formula & space group & system & experiment & method & remark & result \\
\hline
ordered FeGe$_{0.25}$Si$_{0.75}$ & R3, no. 146 & under biaxial strain of +2% in the (0001) plane & - & PBEsol & - & strain energy 12.10 meV/atom; direction-averaged in-plane stress σ$_{ip}$ (positive for tension) 8.512 GPa \\
CoFe & Cmmm, no. 65 & uniaxial [100] strain of +4.5% & unstrained CoFe (phase not stated): band gap = 0 eV (metallic, no gap) & PBE & - & calculated electronic band gap 0.00 eV \\
Ca5OTe4 & I4/mmm & - & - & PBEsol & - & density ρ 4.258 g/cm^3; average nearest-neighbor distance 2.783 Å; length of lattice vector a 4.354 Å; lattice parameter c 29.90 Å; mean distance between the tellurium site and the 6 closest atoms 3.135 Å \\
FeNiS$_2$ & Fd$\bar{3}$m, no. 227 & - & - & rVV10 & - & DOS near E$_F$ (about ±0.4 eV) 0.919 states/eV per atom; degree of spin polarisation around E$_F$ -42.41 %; largest local spin magnetic moment μ$_{spin}$ 2.559 Bohr magnetons \\
fluorite-type strontium chloride & Fm$\bar{3}$m, no. 225 & under biaxial strain of +1% in the (001) plane & unstrained SrCl2 (Fm-3m): volume = 28.30 Å³/atom (diffraction) & CHGNet 0.3.0 (machine-learned potential) & - & mean atomic volume 29.3 Å^3/atom \\
GeSiCSn & Cm, no. 8 & under biaxial strain of +3% in the (001) plane & - & PET-MAD-S 1.6 (machine-learned potential) & - & mean atomic volume 19.0 Å^3/atom \\
ε-cobalt monosilicide & - & under biaxial strain of +2.4% in the (001) plane & unstrained CoSi (B20 cubic, P213): highest zone-centre phonon = 423.4 cm⁻¹ (single crystal, 40 K, inelastic neutron scattering) & MACE-MPA-0 (machine-learned potential) & without LO-TO splitting & top zone-centre optical mode 400 cm-1 \\
SnHgSe2 & Cm & - & - & LDA & doubtful: it includes the strain energy of another functional's geometry & ΔH$_f$ -0.23 eV per atom \\
Ti$_7$NiSi$_8$ & Pm, no. 6 & - & - & MACE-MPA-0 (machine-learned potential) & - & ΔH$_f$ -0.67 eV per atom \\
AgAl & Pmmn, no. 59 & under biaxial strain of +2.4% in the (010) plane & - & PET-MAD-S 1.6 (machine-learned potential) & - & frequency of the lowest Γ-point optical mode (negative values denote imaginary frequencies) 94.15 cm-1 \\
Pb2Zn2SSe3 & Pm & - & - & r2SCAN & - & mean atomic volume 26.6 Å^3/atom \\
PdPtSn$_8$ & C222, no. 21 & uniaxial [100] strain of -1.5% & - & r2SCAN & - & longest center-to-vertex distance in the Pd coordination polyhedron 2.821 Å; strain averaged over the two transverse directions 0.514 % \\
YbMg2SbBi & P3m1 & -2.25% uniaxial strain along [0001] & - & PBE & - & m$_e$* 0.25 m₀ \\
anatase titania & I4$_1$/amd, no. 141 & pressurized to 4 GPa & TiO2 (anatase, I41/amd) at ambient pressure: a = 3.79, c = 9.51 Å, density = 3.84 g/cm³ (theoretical density) & PBE & - & length of lattice vector a 3.789 Å; lattice parameter c 9.562 Å; density ρ 3.864 g/cm^3; average nearest-neighbor distance 1.936 Å; distance from oxygen to the closest atom in its first coordination shell 1.936 Å; longest center-to-vertex distance in the O coordination polyhedron 1.992 Å \\
Cs2Cd2Cl3Br3 & P-6m2 & +3% biaxial strain in the (10-10) plane & - & PET-OMAD-S (machine-learned potential) & - & mean atomic volume 33.3 Å^3/atom \\
Zr$_2$OsCo$_3$ & R$\bar{3}$m, no. 166 & - & - & r2SCAN & - & DOS near E$_F$ (about ±0.2 eV) 0.778 states/eV per atom; degree of spin polarisation around E$_F$ -5.60 %; largest local spin magnetic moment μ$_{spin}$ 1.479 Bohr magnetons \\